DFT results

Within DFT (r2SCAN), Ca$_{4}$In$_{16}$Ni$_{3}$ in Pmm2 is found to have a V/N of 23.3 Å³/atom. Experiment gives AgAlS2 (I-42d) a volume of 20.80 Å³/atom (diffraction). Within B3LYP, chalcopyrite AgAlS2 in I-42d is found to have a V/N of 22.3 Å³/atom. Within DFT (PBEsol), Bi$_{2}$Ga$_{2}$Sc$_{5}$ in Cmce is found to have a V/N of 22.3 Å³/atom. Within DFT (r2SCAN), Ge$_{3}$O$_{12}$Sr$_{3}$Tm$_{2}$ in Ia$\bar{3}$d is found to have a V/N of 13.8 Å³/atom. Within r²SCAN+rVV10, AgBr$_{6}$K$_{2}$Rh in P$\bar{3}$m1 is found to have a V/N of 30.4 Å³/atom. AuOY$_{3}$ in Pnma was studied in r²SCAN+rVV10, where its V/N equals 21.0 Å³/atom. Within r²SCAN+D4, Sb$_{4}$Se$_{4}$Si in P$\bar{3}$m1 is found to have a V/N of 27.2 Å³/atom. Experiment gives Pt3Sn (Pm-3m) a volume of 16.00 Å³/atom (diffraction). L12 Pt$_{3}$Sn in Pm$\bar{3}$m was studied in r²SCAN+rVV10, where its V/N equals 16.2 Å³/atom. Within hybrid DFT (HSE06), CaO$_{4}$Tm$_{2}$ in Fd$\bar{3}$m is found to have a V/N of 15.1 Å³/atom. In experiments on Li8SiO6 (P63cm), the volume is 9.03 Å³/atom (diffraction). Li8SiO6 in P63cm was studied in DFT (r2SCAN), where its V/N equals 8.9 Å³/atom. ScCo2Si2 in I4/mmm was studied in DFT (r2SCAN), where its V/N equals 13.4 Å³/atom. Within hybrid DFT (HSE06), trigonal Cl2 Ge1 Ho2 in P-3m1 is found to have a V/N of 28.6 Å³/atom. CsCl-type BiTh was studied in DFT (r2SCAN), where its V/N equals 30.9 Å³/atom. CrTi2Se4 in C2/m was studied in DFT (r2SCAN), where its V/N equals 20.3 Å³/atom. Within DFT (r2SCAN), La2SnTe in C2/c is found to have a V/N of 35.5 Å³/atom. GaNi$_{2}$O$_{6}$Sb in R3 was studied in r²SCAN+U, where its V/N equals 10.3 Å³/atom. Experimentally, Bi4O7 (P-1) has a volume of 15.47 Å³/atom (diffraction). Bi$_{4}$O$_{7}$ in P$\bar{1}$ was studied in r²SCANh, where its V/N equals 15.5 Å³/atom. Within HSEsol, Au$_{2}$S$_{2}$Sr in I4$_{1}$/amd is found to have a V/N of 23.6 Å³/atom. In the lab, Tl2HgSnTe4 (I-42m) shows a volume of 31.54 Å³/atom (175 K, diffraction). Within DFT (r2SCAN), Tl2HgSnTe4 in I-42m is found to have a V/N of 33.9 Å³/atom. Within DFT (r2SCAN), Hf$_{4}$N$_{5}$Ta in I4/m is found to have a V/N of 11.4 Å³/atom. Within r²SCAN+U, Cr$_{4}$FeMgO$_{8}$ in F$\bar{4}$3m is found to have a V/N of 10.5 Å³/atom. Al$_{2}$AuY in Cmcm was studied in DFT (r2SCAN), where its V/N equals 19.3 Å³/atom. Within DFT (r2SCAN), Co$_{2}$GaGe$_{2}$ in P$\bar{3}$m1 is found to have a V/N of 13.4 Å³/atom. ZnMnTi2O6 in R3 was studied in r²SCAN+U, where its V/N equals 10.5 Å³/atom.